First-principles data

half-Heusler LiInSn in F-43m by PET-OMAD-S (machine-learned potential) → longitudinal sound speed in the polycrystalline material 3.385 km/s, vt (polycrystal) 1.801 km/s, elastic-constant Debye temperature TD 205.3 K
cubic aluminum phosphide, [110]–[001] shear strain: +2.4% by DFT (PBEsol) → longitudinal sound speed in the polycrystalline material 7.929 km/s, vt (polycrystal) 4.422 km/s, elastic-constant Debye temperature TD 536.1 K; vs measured: unstrained AlP (F-43m): Debye temperature 687 K (300 K)
β-cristobalite silica in I-42d, (110) biaxial strain, ε = -3% by DFT (PBEsol) → longitudinal sound speed in the polycrystalline material 5.139 km/s, vt (polycrystal) 3.334 km/s, elastic-constant Debye temperature TD 448.6 K; vs measured: unstrained SiO2 (amorphous): longitudinal speed of sound 5.96 km/s (typical value for silica optical fibre), Debye temperature 495 K (from elastic constants, low-temperature limit); unstrained SiO2 (amorphous, fused quartz): transverse speed of sound 3764 m/s, or 3.764 km/s
LiInSi in F-43m by DFT (PBEsol) → longitudinal sound speed in the polycrystalline material 5.171 km/s, vt (polycrystal) 3.193 km/s, elastic-constant Debye temperature TD 387.4 K
As1 In4 Sb3 in P-43m by DFT (PBEsol) → longitudinal sound speed in the polycrystalline material 3.578 km/s, vt (polycrystal) 1.895 km/s, elastic-constant Debye temperature TD 196.6 K
B3 In1 N4 in P-43m by DFT (PBEsol) → longitudinal sound speed in the polycrystalline material 9.520 km/s, vt (polycrystal) 5.346 km/s, elastic-constant Debye temperature TD 886.1 K
NaCl-type cesium hydride by PET-OMAD-S (machine-learned potential) → longitudinal sound speed in the polycrystalline material 2.234 km/s, vt (polycrystal) 1.349 km/s, elastic-constant Debye temperature TD 142.0 K
Al1 Ga1 P2 in P-4m2, (110) biaxial strain, ε = +2.4% by DFT (PBEsol) → longitudinal sound speed in the polycrystalline material 6.687 km/s, vt (polycrystal) 3.896 km/s, elastic-constant Debye temperature TD 468.3 K
Heusler TiCu2In in Fm-3m by PET-OMAD-S (machine-learned potential) → longitudinal sound speed in the polycrystalline material 4.721 km/s, vt (polycrystal) 2.305 km/s, elastic-constant Debye temperature TD 315.2 K
rock-salt calcium selenide, at 1 GPa by PET-OMAD-S (machine-learned potential) → longitudinal sound speed in the polycrystalline material 4.928 km/s, vt (polycrystal) 2.903 km/s, elastic-constant Debye temperature TD 328.7 K
fcc rhodium metal by PET-OMAD-S (machine-learned potential) → longitudinal sound speed in the polycrystalline material 6.355 km/s, vt (polycrystal) 3.745 km/s, elastic-constant Debye temperature TD 519.2 K; vs measured: longitudinal speed of sound 6190 m/s (fcc, 293 K), transverse speed of sound 3470 m/s, Debye temperature 480 K (compiled low-temperature limit)
InAlN2 in R3m, +3% biaxial strain in the (0001) plane by DFT (PBEsol) → longitudinal sound speed in the polycrystalline material 6.660 km/s, vt (polycrystal) 3.737 km/s, elastic-constant Debye temperature TD 520.2 K
rock-salt barium selenide in Fm-3m, (001) biaxial strain, ε = +1.5% by DFT (PBEsol) → longitudinal sound speed in the polycrystalline material 3.623 km/s, vt (polycrystal) 2.109 km/s, elastic-constant Debye temperature TD 210.6 K
SnGeO4 in I-4m2, -3% biaxial strain in the (100) plane by DFT (PBEsol) → longitudinal sound speed in the polycrystalline material 6.644 km/s, vt (polycrystal) 3.135 km/s, elastic-constant Debye temperature TD 462.8 K
Br1 Cl3 H4 Sr4 in I4mm by DFT (PBEsol) → longitudinal sound speed in the polycrystalline material 4.402 km/s, vt (polycrystal) 2.520 km/s, elastic-constant Debye temperature TD 310.2 K
rock-salt calcium sulfide in Fm-3m, at 1 GPa by PET-OMAD-S (machine-learned potential) → longitudinal sound speed in the polycrystalline material 6.547 km/s, vt (polycrystal) 3.875 km/s, elastic-constant Debye temperature TD 456.1 K
Ir2P (diiridium phosphide) in Fm-3m by PET-OMAD-S (machine-learned potential) → longitudinal sound speed in the polycrystalline material 5.027 km/s, vt (polycrystal) 2.361 km/s, elastic-constant Debye temperature TD 327.2 K
half-Heusler HfPtGe by PET-OMAD-S (machine-learned potential) → longitudinal sound speed in the polycrystalline material 4.249 km/s, vt (polycrystal) 2.120 km/s, elastic-constant Debye temperature TD 265.6 K
F3 H1 K4 in Pm-3m by DFT (PBEsol) → longitudinal sound speed in the polycrystalline material 4.669 km/s, vt (polycrystal) 2.666 km/s, elastic-constant Debye temperature TD 330.6 K
B1 calcium telluride, (001) biaxial strain, ε = +2% by DFT (PBEsol) → longitudinal sound speed in the polycrystalline material 3.928 km/s, vt (polycrystal) 2.340 km/s, elastic-constant Debye temperature TD 242.4 K
zinc-blende ZnS in F-43m, at 7.5 GPa by PET-OMAD-S (machine-learned potential) → longitudinal sound speed in the polycrystalline material 5.752 km/s, vt (polycrystal) 2.623 km/s, elastic-constant Debye temperature TD 337.7 K; vs measured: ZnS (F-43m) at ambient pressure: longitudinal speed of sound 5.4 km/s (from the elastic moduli and density); ZnS (cubic, F-43m) at ambient pressure: Debye temperature 315 K (300 K); ZnS (sphalerite, F-43m) at ambient pressure: transverse speed of sound 2.56 km/s (mean value for mineral)
pyrite-type ruthenium diselenide, at 6 GPa by DFT (PBEsol) → longitudinal sound speed in the polycrystalline material 6.264 km/s, vt (polycrystal) 3.580 km/s, elastic-constant Debye temperature TD 463.3 K
CdO in Fm-3m, at 4 GPa by DFT (PBEsol) → longitudinal sound speed in the polycrystalline material 5.302 km/s, vt (polycrystal) 2.506 km/s, elastic-constant Debye temperature TD 359.7 K; vs measured: CdO (NaCl structure, Fm-3m) at ambient pressure: Debye temperature 255 K (diffraction, divalent-ion scattering factors, X-ray Debye-Waller factors)
zinc-blende ZnSe in F-43m by DFT (PBEsol) → longitudinal sound speed in the polycrystalline material 4.412 km/s, vt (polycrystal) 2.312 km/s, elastic-constant Debye temperature TD 273.5 K; vs measured: longitudinal speed of sound 4.37 km/s, transverse speed of sound 2.46 km/s, Debye temperature 275 K (low-temperature limit)
Ni3 Pb1 in Pm-3m by PET-OMAD-S (machine-learned potential) → longitudinal sound speed in the polycrystalline material 4.490 km/s, vt (polycrystal) 2.248 km/s, elastic-constant Debye temperature TD 317.4 K
C (carbon) in Fd-3m, at 6 GPa by PET-OMAD-S (machine-learned potential) → longitudinal sound speed in the polycrystalline material 17.39 km/s, vt (polycrystal) 11.56 km/s, elastic-constant Debye temperature TD 2127 K; vs measured: C (diamond, 3-layer polytype, Fd-3m) at ambient pressure: Debye temperature 1860 K (calorimetric, fitted where Cm = half of 3R); C (diamond, Fd-3m) at ambient pressure: longitudinal speed of sound 18 km/s (293 K), transverse speed of sound 12.3 km/s (derived from measured elastic constants)
tiemannite (mercury selenide), at 2 GPa by DFT (PBEsol) → longitudinal sound speed in the polycrystalline material 3.079 km/s, vt (polycrystal) 1.249 km/s, elastic-constant Debye temperature TD 138.6 K; vs measured: HgSe (F-43m) at ambient pressure: Debye temperature 151 K (from elastic constants, 10 MHz pulse-echo elastic constants)
Ge2 Ru1 W1 in Fm-3m by PET-OMAD-S (machine-learned potential) → longitudinal sound speed in the polycrystalline material 4.863 km/s, vt (polycrystal) 2.145 km/s, elastic-constant Debye temperature TD 296.9 K
Cu4I3Br in P-43m by GFN1-xTB (tight binding) → longitudinal sound speed in the polycrystalline material 3.792 km/s, vt (polycrystal) 1.785 km/s, elastic-constant Debye temperature TD 195.9 K
La3 Sr1 in Pm-3m by DFT-LDA → longitudinal sound speed in the polycrystalline material 2.799 km/s, vt (polycrystal) 1.620 km/s, elastic-constant Debye temperature TD 163.2 K
Na2Te (sodium telluride) in Fm-3m, [001] axis strained uniaxially by -2% by DFT (PBEsol) → longitudinal sound speed in the polycrystalline material 3.441 km/s, vt (polycrystal) 1.934 km/s, elastic-constant Debye temperature TD 202.8 K
perovskite-type LuRh3B by PET-OMAD-S (machine-learned potential) → longitudinal sound speed in the polycrystalline material 4.933 km/s, vt (polycrystal) 2.500 km/s, elastic-constant Debye temperature TD 346.0 K